First-principles data

Compound	Space group	Case	measured	Method	Mean atomic volume [Å³ per atom]
Au1 O2 Sb1	P3m1	-	-	DFT-PBE	18.0
Co1 Ru1 Si2 V2	Pmn2_1	-	-	CHGNet 0.3.0 (machine-learned potential)	12.9
Ge1 S2	P4_2/nmc	-	Ge1 S2 (I-42d): volume 22.88 Å³/atom (diffraction)	RPBE+D3	23.2
Mo1 Se8 Ta1 W2	Pmm2	-	-	PBE+D3(BJ)	20.1
In2 Te5	I4/m	-	In2 Te5 (C2/c): volume 35.19 Å³/atom (diffraction)	DFT-PBEsol	33.2
Hf2 Pt1 S4 Se2	P-3m1	-	-	rev-vdW-DF2	21.7
ordered GaAs0.875P0.125	P3m1	-2.4% biaxial strain parallel to (0001)	-	PET-MAD-S 1.6+D3(BJ) (machine-learned potential)	21.3
TiNbGa2	Pmmm	-1.5% biaxial strain in the (001) plane	-	DFT-PBEsol	15.2
O6 Ru1 Sn1 Sr2	C2/m	-	-	MACE-MPA-0 (machine-learned potential)	13.3
ordered Sc0.5Ga0.5N	P4/mmm	-	-	PET-OMat-S (machine-learned potential)	10.8
Ag3 Ni3 Sn2	Amm2	-3% biaxial strain parallel to (001)	-	PET-OMat-S (machine-learned potential)	16.0
Co1 H3 Zr1	Cmcm	ferromagnetic (001) planes stacked antiferromagnetically	-	vdW-DF2	8.5